FeCoPdNi [Pmmm] by PET-OMat-S (machine-learned potential) → G_VRH 83.13 GPa, VRH Young's modulus 216.0 GPa, Poisson's ratio (Hill) 0.299
W2NbS4Se2 [Cm] by PBE+D3(BJ) → V/N 18.5 Å^3/atom
CsCl-type TaMo by PET-MAD-S 1.6 (machine-learned potential) → B_0 183 GPa
SnPtTe4, (110) film, about 11 Å thick ({100} on the underlying cubic axes), with Hf for the outermost Pt by HSE06 → calculated smallest direct gap 0.591 eV
zinc blende silicon carbide by optB88-vdW → calculated bandgap energy 1.64 eV [experiment: band gap = 2.36 eV (3C, 300 K)]
4H-tin disulfide by PBE+D3(BJ) → calculated largest energy gap near the Fermi level 1.078 eV, calculated E_LUMO − E_HOMO 1.078 eV [experiment: band gap = 2.22 eV (4-layer polytype, optical absorption)]
Al5P4As [I-4] by PBE → lowest ω_opt(Γ) (< 0 if imaginary) 138.0 cm^-1, average electronic part of the relative permittivity 8.417, direction-averaged n(0) 2.901
TiSb2 (titanium diantimonide) [I4/mcm], (101) surface, d_slab = 6.5 Å by PBEsol → avg. NN distance r_NN 2.759 Å, vertical distance between the film's topmost and bottommost nuclei 5.102 Å, shortest nearest-neighbor distance 2.710 Å
LiAg2Ge [Fm-3m], (110) surface, d_slab = 11.4 Å by LDA → density of states within about 0.2 eV of the Fermi energy 0.215 states/eV per atom
Si5C3 [P-43m], neutral C monovacancy (V_C), 32-atom host supercell by HSE06 → calculated largest energy gap near the Fermi level 0.637 eV, calculated E_LUMO − E_HOMO 0.637 eV
low cristobalite (silica), (001) surface, d_slab = 6.9 Å by PBE → conduction band minimum below the vacuum level 4.10 eV [experiment: SiO2 (phase not stated): electron affinity = 0.9 eV]
Li3N (lithium nitride) [P6/mmm], neutral N monovacancy (V_N), Li-rich limit, 32-atom supercell by PBEsol → formation energy E_f 1.03 eV
TaNbO5 [P1] by r²SCAN → V/N 12.8 Å^3/atom
Mn2IrPt [C2/m], (001) surface, d_slab = 4.3 Å by PBEsol (remark: not the ground state) → density of states within about 0.2 eV of the Fermi energy 1.228 states/eV per atom, spin polarization near the Fermi level 30.35 %, maximum spin magnetic moment on a single atom 3.403 Bohr magnetons
CsKMg2F6 [Fm-3m] by PW91 → hole conductivity effective mass (directional harmonic mean) 1.164 m0
ZrTa2C3 [P-3m1], (10-10) surface, d_slab = 11.0 Å by r²SCAN → avg. NN distance r_NN 2.114 Å, vertical distance between the film's topmost and bottommost nuclei 9.845 Å, shortest nearest-neighbor distance 1.976 Å
YTaGa2As2 [F222] by PBE → density of states within about 0.4 eV of the Fermi energy 0.458 states/eV per atom
Pb3S2Se [I4/mmm], (110) surface, d_slab = 12.0 Å by PBEsol → calculated smallest direct gap 0.965 eV
TlCl (thallium(I) chloride) [Fm-3m], (001) surface, d_slab = 6.5 Å by PBE0@PBE → calculated smallest direct gap 5.049 eV [experiment: bulk TlCl (CsCl structure, Pm-3m): smallest direct gap = 3.41 eV (4.2 K, X6+ to X6-)]
Pt3Au2Cu [C2/m], (100) surface, d_slab = 17.0 Å by EAM (force field) → specific surface energy 1.88 J m⁻²
ScSiGeNbO8 [I-4m2] by PBEsol → hole conductivity effective mass (directional harmonic mean) 3.212 m0, G_VRH 93.61 GPa, VRH Young's modulus 245.1 GPa, C11 369.3 GPa, C12 88.13 GPa, C13 148.1 GPa
BVO4 [I-4], F-for-O substitution (F_O), substituted fraction x = 1/16 by TPSS → total spin moment m_s of the cell 1 Bohr magnetons, maximum spin magnetic moment on a single atom 0.670 Bohr magnetons
PtSn4 [Ccce], (110) surface, d_slab = 8.4 Å by r²SCAN → density of states within about 0.2 eV of the Fermi energy 0.455 states/eV per atom
Zn3Sn [Pmmn], Ga-for-Zn substitution (Ga_Zn) (next to 3 Sn and 7 Zn), x_Ga = 4.17% by PBE → density of states within about 0.4 eV of the Fermi energy 0.359 states/eV per atom